Calculated properties

## anatase (titania), (110) surface plane, 4.0 Å thick layer
DFT-PBE results
CBM depth below vacuum: 4.09 eV
measured: TiO2 (anatase, I41/amd): electron affinity 3.9 eV

## cubic RbSbO3 [Pm-3m, #221]
DFT-r2SCAN results
ω_max(Γ) of the simulation cell: 768.3 cm-1

## tetragonal Ti3CrN4 [P4/mmm, #123], point defect B_N (next to 6 Ti), on 1 of 16 sublattice sites
PET-OMat-S (machine-learned potential) results
substitution energy: 2.61 eV

## orthorhombic TiIrSi2 [Pmn2_1, #31], (100) surface plane, 7.9 Å thick layer
DFT-PBE results
electronic density of states near the Fermi level (within about 0.2 eV): 0.585 states/eV per atom

## hexagonal boron nitride (BN) [P-6m2, #187], two-dimensional structure, 1-layer
HSE06@PBE results
calculated band gap: 5.64 eV
measured: BN (P-6m2): optical gap 5.83 eV (film, 1 layer, UV-vis absorption)

## orthorhombic NiAuSn8 [C222, #21], (010) surface plane, 17.1 Å thick layer
DFT-r2SCAN results
remark: doubtful: it includes the strain energy of another functional's geometry
specific surface energy: 0.43 J/m^2

## orthorhombic WMo4 [Fmmm, #69], (010) surface plane, 4.4 Å thick layer
DFT-PBEsol results
mean nearest-neighbour distance: 2.559 Å
slab thickness d between the centres of the outermost atoms: 2.101 Å
minimum atomic pair distance r_min: 2.510 Å

## orthorhombic ZrSnS4 [Imma, #74], (110) surface plane, 10.2 Å thick layer
DFT (LDA) results
CBM depth below vacuum: 5.25 eV

## tetragonal TaNbCo6 [P4/mmm, #123]
DFT-PBE results
electronic density of states near the Fermi level (within about 0.4 eV): 1.016 states/eV per atom

## ilmenite potassium metaantimonate
DFT-PBEsol results
formation energy from the elements: -1.67 eV atom⁻¹

## orthorhombic PdPtSiGe [Pmc2_1, #26]
DFT-PBEsol results
V/N: 15.4 Å³/atom

## trigonal cesium antimony bromide
DFT-PBEsol results
V/N: 36.8 Å³/atom
measured: volume 37.80 Å³/atom (diffraction)

## β-BaFe2S4 [I4/m], neutral Ba interstitial, 28-atom cell, from the pure elements
SCAN results
remark: doubtful: it includes the strain energy of another functional's geometry
E_form: -0.86 eV

## MnBi2Se4 [P-1], Pb substituting for Bi (7-fold site), 1 in 8
DFT (LDA) results
remark: not the ground state; doubtful: it includes the strain energy of another functional's geometry
substitution energy: -0.43 eV

## monoclinic HZO (HfZrO4) [P2_1/m, #11], (010) surface plane, 3.6 Å thick layer
DFT-PBE results
ionization potential: 6.21 eV

## 2H-silicon carbide [P6_3mc, #186], (11-20) surface plane, slab thickness 7.7 Å, H-passivated
HSE06@PBE results
calculated band gap: 4.05 eV
measured: bulk SiC (2H, P63mc): band gap 3.3 eV (indirect)

## hexagonal HfZrN2 [P-6m2, #187], (11-20) surface plane, 7.9 Å thick layer
revPBE results
remark: doubtful: it includes the strain energy of another functional's geometry
specific surface energy: 2.51 J/m^2

## trigonal In3GaTe4 [P3m1, #156]
r²SCAN+D3(BJ) results
lattice constant a: 4.253 Å
cell length c: 17.60 Å

## cubic titanium orthosilicate (TiSiO4) [F-43m, #216]
rigid-ion Morse (force field) results
θD^el: 520.3 K

## monoclinic Fe2CoNiB4 [Pm, #6]
DFT-PBE results
electronic density of states near the Fermi level (within about 0.4 eV): 0.555 states/eV per atom
spin polarization near the Fermi level: -40.92 %
maximum site-projected spin moment: 0.747 μ_B

## HfTiN2 [Pmmn], neutral Hf-on-Ti antisite, 32-atom cell, from the pure elements
PET-OMAD-S (machine-learned potential) results
E_form: 0.08 eV

## HfSnSe4 [C2]
DFT-PBEsol results
conduction-band effective mass: 0.59 mₑ

## monoclinic GeSiO4 [P2_1, #4]
PBE0@PBE results
calculated band gap: 6.50 eV

## orthorhombic Ta2NbAlCN3 [Pmm2, #25]
MACE-MPA-0 (machine-learned potential) results
ω_max(Γ) of the simulation cell: 550.6 cm-1